Simulation summary

Within PBE+D3, Al₅Cd in P2/m (remark: doubtful: the k-mesh, or the interpolation on it, may be too coarse) is found to have an electronic density of states near the Fermi level (within about 0.2 eV) of 0.378 states/eV per atom.
Within rev-vdW-DF2, WMo3Se3Te5 in P3m1 is found to have a cell length a of 3.446 Å, a lattice constant c of 27.38 Å, a mass density of 7.940 g/cm³ and a mean nearest-neighbour distance of 2.657 Å.
BaCl₂ in Pnma was studied in DFT (PBEsol) (remark: doubtful), where its harmonic mean of the directional hole effective masses equals 1.099 m0.
BiSbTe₃ in R3m was studied in DFT-LDA, where its formation energy equals -0.17 eV atom⁻¹.
Bi₂Sb₂S₃Te₃ in Cm (-0.75% uniaxial strain along [010]) was studied in PBE+D3(BJ) (remark: doubtful: the gap is so narrow that the bands may be crossed or inverted), where its computed E_g^dir equals 0.097 eV.
Within DFT (PBEsol), RuNi in P4/mmm is found to have a resistivity–mean free path product in the basal plane of 4.307 10⁻¹⁶ Ω m² and a ρ_0 × λ (∥ c) of 4.419 10⁻¹⁶ Ω m².
Zr₂Pb₃Te₇ in I4/mmm was studied in DFT (PBEsol), where its atomic volume equals 32.6 A^3/atom.
Within r2SCAN meta-GGA, a nanosheet of Ga₂SSeTe (remark: doubtful) is found to have an E_vac − E_F of 5.32 eV.
Within DFT (PBE), a nanosheet of GaS is found to have a cell length a of 3.642 Å, a mean nearest-neighbour distance of 2.371 Å, a z_max − z_min of the atomic positions of 4.671 Å, a shortest S–neighbor distance in the first coordination shell of 2.371 Å and a longest S–X distance (X = first-shell neighbor) of 2.371 Å.
Within DFT (PBEsol), Bi₂AlGa in P4̄m2 is found to have a frequency of the lowest Γ-point optical mode (negative values denote imaginary frequencies) of 33.75 cm^-1.
Within r2SCAN meta-GGA, Cu₃PSe₄ in Pmn2₁ (+1% biaxial strain in the (100) plane) is found to have a computed VBM–CBM gap of 0.33 eV. Measurements on unstrained Cu3PSe4 (Pmn21) find a band gap of 1.35 eV (optical band gap).
Within PBE+U, MnLi₂F₆ in P4̄2₁m is found to have an electronic density of states near the Fermi level (within about 0.4 eV) of 0.306 states/eV per atom, a degree of spin polarisation around E_F of 87.78 % and a largest local magnetic moment (spin contribution) of 3.290 μ_B.